1. BiTi$_2$As (R$\bar{3}$m), with the lattice vectors of Zr$_2$BiAs: hybrid DFT (HSE06) θ$_D$ from the mean sound velocity 215.9 K
2. Cr3C2 (Cmcm), +1.2% uniaxial strain along [010]: DFT (LDA) density of states N(E) averaged over approximately E$_F$ ± 0.2 eV 0.710 states/eV per atom
3. GaNiAuPt (P4/nmm): PBEsol+DMFT calculated band-gap energy 0.00 eV
4. ScBiIn2O6 (P-6m2), on the lattice of YBiIn2O6: DFT-PBEsol m$_e$* 0.48 m₀
5. copper(II) oxide (CuO) (Cmce), relaxed from Cmce: r2SCAN+rVV10 a 3.904 Å, b-axis length 5.209 Å, lattice constant c 7.836 Å, density ρ 6.631 g/cm³, mean nearest-neighbor separation 1.962 Å, minimum distance from Cu to any other atom 1.962 Å [observed: CuO (monoclinic, C2/c): density 6.4 g/cm³ (298 K)]
6. Hg4SnTe4Se (Cm): DFT (r2SCAN) m$_e$* 0.15 m₀
7. CaAl2S4 (I422): DFT-PBEsol cell volume per atom 21.2 A^3/atom
8. Cd$_2$Li$_2$RbCsTe$_4$ (C222): hybrid DFT (HSE06) shear sound speed (polycrystalline) 1.460 km/s, θ$_D$ from the mean sound velocity 149.6 K
9. Al$_6$Ag$_2$CoRu (P3m1), (10$\bar{1}$0) biaxial strain, ε$_∥$ = -3.6%, ε$_⊥$ = 0: DFT (r2SCAN) density of states N(E) averaged over approximately E$_F$ ± 0.2 eV 0.322 states/eV per atom, strain energy per atom 43.38 meV atom⁻¹, mean in-plane normal stress in the tension-positive convention -13.27 GPa
10. YCd3 (Cmcm), at 2 GPa: DFT-PBEsol cell volume per atom 22.8 A^3/atom [observed: YCd3 (Cmcm) at ambient pressure: volume 23.13 Å³/atom (diffraction)]
11. ZrAl$_4$GeS$_{10}$ (Amm2): DFT (LDA) (remark: doubtful) m$_e$* 0.75 m₀
12. Pd$_6$TaSb (P4/mmm): DFT (r2SCAN) density of states N(E) averaged over approximately E$_F$ ± 0.2 eV 0.561 states/eV per atom, VRH shear modulus G 59.57 GPa, modulus of elasticity (Hill average) 160.9 GPa, single-crystal elastic constant C11 257.6 GPa, single-crystal elastic constant C12 151.0 GPa, single-crystal elastic constant C13 141.9 GPa
13. HfRb$_4$Te$_4$ (I$\bar{4}$2m): SevenNet-0+D3(BJ) (machine-learned potential) (remark: without LO-TO splitting) top zone-centre optical mode 145 cm-1
14. hafnium monoxide (HfO) (P$\bar{6}$2m): DFT (LDA) density of states N(E) averaged over approximately E$_F$ ± 0.2 eV 0.035 states/eV per atom
15. Pt$_2$Co$_2$Rh (C2/m): SCAN+rVV10 (remark: doubtful: it includes the strain energy of another functional's geometry) formation energy -0.14 eV/atom
16. Ba3Hf2Se7 (I4/mmm): hybrid DFT (HSE06) a 5.181 Å, lattice constant c 26.59 Å, density ρ 6.150 g/cm³, mean nearest-neighbor separation 2.793 Å
17. PtSn$_2$Te$_6$ (P$\bar{3}$m1), biaxially strained by -1.2% in the (10$\bar{1}$0) plane: DFT (LDA) calculated band-gap energy 0.00 eV
18. 2H-tungsten telluride (P6$_3$/mmc), under 4 GPa pressure: hybrid DFT (HSE06) median of the optical transition energies 4.175 eV
19. molybdenum diarsenide (MoAs$_2$) (C2/m), biaxially strained by +2.4% in the (001) plane: DFT (r2SCAN) a 9.289 Å, b-axis length 3.406 Å, lattice constant c 7.681 Å, density ρ 7.758 g/cm³, mean nearest-neighbor separation 2.583 Å, shortest As–neighbor distance in the first coordination shell 2.502 Å [observed: MoAs2 (C2/m): a = 9.07, b = 3.3, c = 7.73 Å (powder, X-ray diffraction, on the paper's own axes)]
20. Co$_6$FeMn (I4/mmm): DFT-PBEsol (remark: doubtful) cell volume per atom 10.4 A^3/atom
21. C$_{14}$H$_{12}$O$_8$S$_4$ (P$\bar{1}$), under 3 GPa pressure: rVV10 calculated min. direct gap 0.735 eV
22. Cd$_3$MnMg$_4$S$_4$Te$_4$ (Cm): hybrid DFT (HSE06) max. atomic spin moment m$_s$ 4.501 Bohr magnetons
23. CdLi$_2$SiS$_2$Se$_2$ (Cc): TASK calculated min. direct gap 3.436 eV
24. NiTi$_3$S$_6$ (R$\bar{3}$), biaxially strained by +1.6% in the (0001) plane: GFN1-xTB (tight binding) (remark: doubtful: it relaxed to a cell whose proportions differ from the given one's by over 8%) strain energy per atom 3.389 meV atom⁻¹, mean in-plane normal stress in the tension-positive convention 1.527 GPa